{"formula": "Pd3S", "sg": "Cmcm, #63", "xc": "DFT (r2SCAN)", "net magnetization [μB per atom]": 0.00}
{"formula": "(30-31)-oriented BaFe2Al9 surface", "sg": "P6/mmm, #191", "xc": "DFT (r2SCAN)", "WF [eV]": 3.68}
{"formula": "(31-1)-oriented Dy3Sc2S7 surface", "sg": "C2/m, #12", "xc": "DFT (r2SCAN)", "surface energy γ [J m⁻²]": 0.67}
{"formula": "(221)-oriented Cs3IO5 surface", "sg": "Cmcm, #63", "xc": "DFT (r2SCAN)", "surface energy γ [J m⁻²]": 0.29}
{"formula": "Hf3Se2", "sg": "I4/mmm, #139", "xc": "r2SCAN+D4", "bulk elastic modulus [GPa]": 61}
{"formula": "ramsdellite TiO2", "sg": "Pnma", "case": "(001) surface", "experimental value": "TiO2 (P42/mnm): ionisation energy = 7.36 eV (single crystal, (001) face, photoelectron spectroscopy)", "xc": "DFT (r2SCAN)", "E_vac − E_VBM [eV]": 7.90}
{"formula": "Zn26SnO27", "sg": "F-43m", "xc": "hybrid DFT (HSE06)", "net magnetization [μB per atom]": 0.00}
{"formula": "(001)-oriented La2Ni surface", "sg": "Pnma, #62", "case": "non-spin-polarized", "xc": "DFT (r2SCAN)", "WF [eV]": 2.32}
{"formula": "(110)-oriented LaNi4In6 surface", "sg": "I-42m, #121", "xc": "DFT (r2SCAN)", "remark": "on the LaNi2In2 side of (110), O next to La, H to La and Ni", "ΔE‡_diss(H2O*, r²SCAN) [eV]": 0.44, "energy of the H2O dissociation transition state with the r2SCAN functional [eV]": -0.506, "energy of dissociatively adsorbed H2O with adjacent fragments, using the r²SCAN functional [eV]": -1.81}
{"formula": "LaPdSb2", "sg": "P4/nmm, #129", "xc": "DFT (r2SCAN)", "shear modulus of elasticity [GPa]": 29, "Young's modulus E [GPa]": 75}
{"formula": "Mg2Ir5GaB2", "sg": "P4/mbm", "xc": "DFT (r2SCAN)", "ΔEf [eV/atom]": -0.58}
{"formula": "CuCdGaS3", "sg": "P-4", "case": "(110) surface, against: water", "xc": "r2SCAN+rVV10", "ionisation potential from a semi-local functional [eV]": 5.38, "semilocal EA [eV]": 4.44}
{"formula": "monazite-type SrSeO4", "experimental value": "density = 4.25 g/cm³", "xc": "DFT (r2SCAN)", "crystal density [g cm⁻³]": 4.37, "E_hull (compound itself excluded from the hull) [meV atom⁻¹]": -137, "crystal binding energy relative to isolated atoms [eV/atom]": 4.45}
{"formula": "BeTe", "sg": "F-43m", "case": "(110) surface", "xc": "the study of adsorption in HSE06 (starting from r2SCAN's structures)", "DFT-HSE06 adsorption energy of atomic sulfur [eV]": 0.34}
{"formula": "Ca32Ti7SnN32", "sg": "P1, #1", "xc": "r2SCANh", "net magnetization [μB per atom]": 0.00}
{"formula": "Fe", "sg": "Im-3m, #229", "case": "non-spin-polarized", "experimental value": "Fe (Im-3m): density = 7.874 g/cm³ (at STP), cohesive energy = 4.29 eV per atom (298 K)", "xc": "DFT (r2SCAN)", "crystal density [g cm⁻³]": 9.16, "crystal binding energy relative to isolated atoms [eV/atom]": 3.61, "total density of states (TDOS) at EF [per eV per atom]": 2.641}
{"formula": "sudburyite (PdSb)", "sg": "P63/mmc", "experimental value": "volume = 20.10 Å³/atom (diffraction)", "xc": "DFT (r2SCAN)", "volume per atom [A^3/atom]": 20.7}
{"formula": "(10-10)-oriented SmPt2Zn3 surface", "sg": "P6/mmm, #191", "xc": "DFT (r2SCAN)", "remark": "on the SmZn side of (10−10), C next to Sm, H to Sm and Zn", "ΔE‡_diss(CH4*, r²SCAN) [eV]": 1.01, "r2SCAN CH4(g) dissociative chemisorption barrier [eV]": 0.834, "energy of the CH4 dissociation transition state with the r2SCAN functional [eV]": 0.83}
{"formula": "(111)-oriented Sc2Zn2In surface", "sg": "P4/mbm, #127", "xc": "DFT (r2SCAN)", "surface energy γ [J m⁻²]": 1.41}
{"formula": "ScCu4Zn8", "sg": "I4/mmm, #139", "xc": "DFT (r2SCAN)", "crystal density [g cm⁻³]": 7.61, "E_hull (compound itself excluded from the hull) [meV atom⁻¹]": -3, "crystal binding energy relative to isolated atoms [eV/atom]": 2.61, "total density of states (TDOS) at EF [per eV per atom]": 0.40}
{"formula": "(001)-oriented Zn16ZrTi7O32 surface", "sg": "C2/m, #12", "xc": "DFT (r2SCAN)", "surface energy γ [J m⁻²]": 1.15}
{"formula": "(101)-oriented Ag2In2SeS3 surface", "sg": "C2, #5", "xc": "the study of adsorption in HSE06+D4 (starting from r2SCAN+rVV10's structures)", "ΔE_ads(CO) at the HSE06-D4 level [eV]": -0.33}
{"formula": "Ga16Mo7O42(SO6)", "sg": "Fmmm, #69", "case": "(111) slab", "xc": "DFT (r2SCAN)", "surface energy γ [J m⁻²]": 0.64}
{"formula": "HfGeSe", "sg": "P4/nmm, #129", "xc": "DFT (r2SCAN)", "net magnetization [μB per atom]": 0.00}
{"formula": "Ce2O2Te", "sg": "I4/mmm", "case": "(001) surface", "xc": "DFT (r2SCAN)", "surface energy γ [J m⁻²]": 0.68}
{"formula": "TlCuThSe3", "sg": "Cmcm", "xc": "hybrid DFT (HSE06)", "theoretical smallest direct band-gap energy Eg,dir [eV]": 2.51}
{"formula": "GeS", "sg": "Cmcm, #63", "xc": "the study of doping limits (r2SCAN+rVV10, against HSE06's band edges)", "p-type pinning energy relative to the VBM [eV]": -1.05}
{"formula": "(100)-oriented Cu2ZnSnTe3Se surface", "sg": "P1, #1", "xc": "r2SCAN+rVV10", "surface energy γ [J m⁻²]": 0.53}
{"formula": "cubic Li3Bi", "sg": "Fm-3m, #225", "xc": "r2SCAN+rVV10", "volume per atom [A^3/atom]": 18.6}
{"formula": "thortveitite-type In2Ge2O7", "sg": "C2/m", "experimental value": "band gap = 4.43 eV", "xc": "evGW0 from r2SCAN", "minimum direct band gap (evGW0) [eV]": 4.80}
{"formula": "chalcopyrite CuInSe2", "sg": "I-42d, #122", "experimental value": "volume = 24.26 Å³/atom (diffraction)", "xc": "r2SCAN+rVV10", "volume per atom [A^3/atom]": 24.2}
{"formula": "CrTi3Se8", "sg": "R-3m", "xc": "r2SCAN+rVV10", "ΔEf [eV/atom]": -1.13}